ZnNbOCl4 (#8) by r²SCAN -> electronic permittivity 4.17
NaScF4 (sodium scandium tetrafluoride) (#125) by GGA-PBEsol -> electronic permittivity 2.37, lowest optical vibration at Γ -57 cm⁻¹, highest vibration at Γ, with the longitudinal shift 608 cm⁻¹
MgTiF6 (magnesium hexafluorotitanate) (#225) by HSE -> computed least direct gap 6.86 eV
Sc3NiC4 (#71) by BEEF-vdW -> volume 11.3 Å³ per atom
Na2Sn2O3 (R32) by r²SCAN -> electron effective mass 1.36 electron masses
BaTaNbO6 (Pmc21) by GGA-PBEsol -> electronic permittivity 5.19, lowest optical vibration at Γ -19 cm⁻¹, highest vibration at Γ, with the longitudinal shift 832 cm⁻¹
CsTlThCl6 (#216) by r2SCAN+rVV10 -> magnetic moment 0.00 μB per atom
K2PtAs2S6 (#147) by r²SCAN -> magnetic moment 0.00 μB per atom
AuSbBr4 (#5) by HSE -> computed least direct gap 2.94 eV
YBiXe2F6 (#225) by r²SCAN -> electronic permittivity 2.94, lowest optical vibration at Γ 48 cm⁻¹, highest vibration at Γ, with the longitudinal shift 471 cm⁻¹
CdAl2SiAs4 (#121) by r2SCAN+rVV10 -> magnetic moment 0.00 μB per atom
CuTaN2 (P21/m) by r²SCAN -> volume 12.3 Å³ per atom; vs expt.: CuTaN2 (R-3m): volume 12.38 Å³/atom (293 K, diffraction)
Rb2PdP2 (#63) by r2SCAN+rVV10 -> largest Brillouin figure n⁷p²/ρv 1782.4 10⁻⁹ m² s/kg, change of the mean refractive index with pressure 33.62 10⁻³ per GPa, largest stress-optic coefficient 45.1 per TPa, largest acousto-optic figure of merit for longitudinal sound 67.89 10⁻¹⁵ s³/kg
Na2CaTiS4 (#5) by r2SCAN+rVV10 -> computed band gap 1.18 eV
LiGeBO4 (#148) by r2SCAN+rVV10 -> computed least direct gap 4.47 eV
WO2Cl2 (tungsten(VI) dichloride dioxide) (#9) by r2SCAN+D4 -> formation energy -1.81 eV per atom; vs expt.: WO2Cl2 (phase not stated): formation enthalpy -186.5 kcal/mol (298 K)